{"formula": "CH3Cl", "sg": "Cmc21", "case": "at 1.5 GPa", "xc": "revM11", "calculated band-gap energy [eV]": 12.96}
{"formula": "TiMo5Al2C4", "sg": "P3m1", "xc": "r2SCAN+rVV10", "calculated band-gap energy [eV]": 0.00}
{"formula": "CoCu2Al3", "sg": "C2/m", "xc": "MS-B86bl", "calculated band-gap energy [eV]": 0.00}
{"formula": "AgAlS2", "sg": "P3m1", "case": "[0001]–[11-20] shear strain: +2.25%", "xc": "DFT-HSE06", "calculated band-gap energy [eV]": 2.85, "measured": "unstrained AgAlS2 (chalcopyrite, I-42d): band gap = 3.13 eV"}
{"formula": "BaCaPF", "sg": "P4/nmm", "xc": "DD-PBE0", "calculated band-gap energy [eV]": 2.86}
{"formula": "RuNO2F6", "sg": "Cmmm", "case": "at 4.5 GPa", "xc": "HSE06+D3(BJ)", "calculated band-gap energy [eV]": 3.52}
{"formula": "Sn2SiGe3", "sg": "Cm", "xc": "r2SCAN+SOC", "calculated band-gap energy [eV]": 0.00}
{"formula": "Pd4AuSn", "sg": "C2/m", "case": "-0.75% uniaxial strain along [001]", "xc": "DFT-HSE06", "calculated band-gap energy [eV]": 0.00}
{"formula": "Sn3SeS5", "sg": "P3m1", "case": "+1.5% biaxial strain parallel to (0001)", "xc": "HSE06+D3(BJ)", "calculated band-gap energy [eV]": 1.76}
{"formula": "RhPtAl2", "sg": "I4/mmm", "xc": "r2SCAN+SOC", "calculated band-gap energy [eV]": 0.00}
{"formula": "cubic AlAs", "case": "-1% biaxial strain parallel to (111)", "xc": "WC", "calculated band-gap energy [eV]": 1.26, "measured": "unstrained AlAs (F-43m): band gap = 2.16 eV (approximate)"}
{"formula": "LaRhF6", "sg": "R-3", "xc": "DFT-HSE06", "calculated band-gap energy [eV]": 4.50}
{"formula": "Cs4Sr4AsPBi2", "sg": "I4mm", "xc": "DFT-HSE06", "calculated band-gap energy [eV]": 1.49}
{"formula": "Li2Au2TiS4", "sg": "I-42m", "xc": "DFT-r2SCAN", "calculated band-gap energy [eV]": 1.22}
{"formula": "Li2TlAlSe4", "sg": "I-4", "case": "-1% biaxial strain parallel to (001)", "xc": "DFT-PBEsol", "calculated band-gap energy [eV]": 1.49}
{"formula": "TlGaF6", "sg": "R-3", "xc": "DFT (LDA)", "calculated band-gap energy [eV]": 2.80}
{"formula": "AgInSeTe", "sg": "R3m", "xc": "DFT-r2SCAN", "calculated band-gap energy [eV]": 0.00}
{"formula": "Hg2ZnSe2Te", "sg": "I-4m2", "xc": "DFT-HSE06", "calculated band-gap energy [eV]": 0.30}
{"formula": "Ba2NCl", "sg": "R-3m", "xc": "DFT-HSE06", "calculated band-gap energy [eV]": 1.96}
{"formula": "ZrS2", "sg": "Fd-3m", "xc": "DFT-HSE06", "calculated band-gap energy [eV]": 1.24, "measured": "ZrS2 (1T, P-3m1): band gap = 1.7 eV"}
{"formula": "Fe2O3", "sg": "R-3c", "xc": "WC", "calculated band-gap energy [eV]": 0.00, "measured": "band gap = 2.2 eV (hematite)"}
{"formula": "Rb2CaThSe4", "sg": "P2/m", "xc": "DD-PBE0", "calculated band-gap energy [eV]": 3.31}
{"formula": "Rb2NaAlF6", "sg": "Fm-3m", "case": "constrained to the K2NaAlF6 lattice", "xc": "mBJ", "calculated band-gap energy [eV]": 11.22}
{"formula": "Fe2Ni2Tl", "sg": "R-3m", "xc": "DFT-HSE06", "calculated band-gap energy [eV]": 0.00}